r2SCAN+U predicts that FeGeO$_3$ (space group Pmma, No. 51) has a volume per atom of 12.1 Å³ per atom. As measured, FeGeO3 (C2/c) has a volume of 11.40 Å³/atom (diffraction).
HSEsol predicts that Cd$_3$MgTe$_4$ (space group Amm2, No. 38) has a theoretical E$_g$^dir of 1.83 eV, a theoretical E$_g$^SOC of 1.54 eV, a density of 5.34 g/cm3 and an energy above the convex hull of competing phases of 2 meV per atom.
r2SCANh gives alpha-LiGaO2 (space group R-3m) a theoretical bandgap of 5.90 eV. As measured, LiGaO2 (Pna21) has a band gap of 5.6 eV (powder, optical band gap).
r2SCAN gives InPb2 (space group P-3m1) a density of 9.87 g/cm3, a cohesive energy (E$_{coh}$) of 2.67 eV atom⁻¹ and a total density of states (TDOS) at E$_F$ of 0.48 per eV per atom.
r2SCAN, at 300 K with vibrations predicts that NiLaAsO$_6$ (space group P$\bar{6}$c2, No. 188) has a V(300 K) from r2SCAN with phonon contributions of 12.06 Å³ per atom.
r2SCAN, from the Fermi surface predicts that V$_2$Zr (space group I4$_1$/amd, No. 141) has an average plasma frequency of 1.36 eV.
r2SCAN+U predicts that MnMgO$_2$ (space group R$\bar{3}$m, No. 166) has an E$_f$ of -2.49 eV atom⁻¹.
r2SCAN+U predicts that Fe$_4$As$_2$O$_9$ (space group Pbam, No. 55) has a max. atomic moment of 3.94 μ_B, a spontaneous magnetization of 0.00 T and an energy change from FM to the most stable non-FM ordering of -183 meV per magnetic atom.
r2SCAN+U gives GaCrVO4F (space group C2/m) a magnetization M of 0.00 μB per atom.
r2SCAN predicts that the (100) surface of Sm2Au9Al3 (space group C2/c) has an electron work function of 4.61 eV.
r2SCAN+rVV10 gives CaK$_4$I$_6$ (space group R$\bar{3}$c, No. 167) a compression modulus of 14 GPa.
r2SCAN predicts that Be$_3$CoV$_3$B$_2$ (space group P$\bar{6}$2m, No. 189) has a magnetization M of 0.00 μB per atom.
r2SCAN gives WSi2 (space group Cccm) an E$_f$ of -0.27 eV atom⁻¹. In the lab, WSi2 (I4/mmm) shows a formation enthalpy of -91.8 kJ/mol.
Boltzmann equation in PET-MAD, on a structure that the potential relaxed and DFT didn't predicts that Sn$_6$Cu$_6$Pb$_3$Ca$_3$Ba$_6$Sb$_2$S$_{32}$ (space group R3, No. 146) (temperature: 300) has a Tr(κ$_L$)/3 at room temperature (BTE, ML interatomic potential) of 0.34 W/(m·K), a κ$_L$ along the highest-κ$_L$ direction (BTE, MLIP, 300 K) of 0.34 W/(m·K), a κ$_L$ along the lowest-κ direction at room temperature (MLIP, BTE) of 0.33 W/(m·K), a κ$_L$ anisotropy (max/min) at room temperature from the phonon BTE with an ML potential of 1.03, an isotopically pure mean κ$_L$ at room temperature (MLIP, BTE) of 0.34 W/(m·K) and a MLIP-BTE average phonon linewidth normalized by frequency at room temperature of 7.38 %.
HSE06+D3 predicts that MgBi$_4$S$_7$ (space group P$\bar{3}$m1, No. 164) has a highest Γ-point phonon frequency without LO–TO splitting (HSE06) of 321 cm-1, a HSE06 intensity of the strongest IR band as a share of the total IR intensity of 38 %, an integrated molar absorption coefficient of the strongest IR line at the HSE06 level of 3633 km/mol per formula unit, a summed intensity of all IR-active modes per unit volume with the HSE06 hybrid functional of 33.94 km/mol per Å³ and a position of the strongest IR peak (HSE06) of 134 cm-1.
r2SCAN gives hexagonal La$_2$O$_3$ (remark: without LO-TO splitting) a highest optical phonon frequency at Γ of 441 cm-1. Experimentally, it has a highest zone-centre phonon of 408 cm⁻¹ (single crystal, Raman spectroscopy).